Computed values

formula & symmetry & case & expt. & functional & remark & result \\
\hline
SnGe4SSe4 & R3m & -1% uniaxial strain along [0001] & - & HSE & - & calculated energy gap 0.63 eV \\
SrMgTiPt2 & I-4m2 & - & - & vdW-DF2 & - & lowest zone-center optical phonon frequency (negative if imaginary) 85.61 1/cm \\
silicon phosphide & P-3m1 & - & SiP (Cmc21): band gap = 1.71 eV & HSE12 & - & calculated minimum direct energy gap 2.926 eV \\
inverse perovskite La3InN & - & - & - & rMS-RPBEl & - & density of states within about 0.4 eV of the Fermi energy 0.516 states/eV per atom \\
Li2MoOF5 & Cm & - & - & r²SCAN & - & a-axis length 4.894 Å; b 8.583 Å; lattice constant c 4.518 Å; mass density 3.865 g/cm³; mean nearest-neighbour distance 1.894 Å; lattice parameter β (conventional cell) 90.17 deg \\
MoZrCrRu & P4mm & - & - & HSE & - & volume per atom 15.3 A^3/atom \\
Sr2RhGaN & P4/mmm & - & - & optPBE-vdW & - & volume per atom 22.7 A^3/atom \\
Ga2AlBP4 & R3m & - & - & DFT-LDA & - & calculated energy gap 0.90 eV \\
V2MoSi & Ama2 & - & - & r²SCAN & - & volume per atom 13.3 A^3/atom \\
InRuIrSn & Imm2 & - & - & r²SCAN & - & volume per atom 16.6 A^3/atom \\
wurtzite gallium phosphide & - & - & GaP (F-43m): density = 4.13 g/cm³ (theoretical density); GaP (P63mc): a = 3.839, c = 6.34 Å (nanostructure, powder X-ray diffraction) & r²SCAN & - & a-axis length 3.840 Å; lattice constant c 6.335 Å; mass density 4.134 g/cm³; mean nearest-neighbour distance 2.357 Å; d_min(P–first shell) 2.357 Å; maximum first-shell P–neighbour separation r_max 2.367 Å \\
ScPdSi & P-62m & - & - & vdW-DF3-opt2 & doubtful: it includes the strain energy of another functional's geometry & formation energy -0.99 eV per atom \\
Pt3Cd & Cmmm & - & - & DFT-LDA & - & density of states within about 0.2 eV of the Fermi energy 0.783 states/eV per atom; mean carrier speed at the Fermi energy 4.799 10⁵ m/s \\
Sr2PtH4 & I4/mmm & - & - & GGA-PBEsol & - & compression modulus 48 GPa \\
Rh3Ir & Pm-3m & - & - & optB88-vdW & - & density of states within about 0.2 eV of the Fermi energy 1.345 states/eV per atom; mean carrier speed at the Fermi energy 4.882 10⁵ m/s \\
α-bismuth(III) selenide & - & +2.4% uniaxial strain along [11-20], other dimensions held & - & rVV10 & - & lowest zone-center optical phonon frequency (negative if imaginary) 36.69 1/cm \\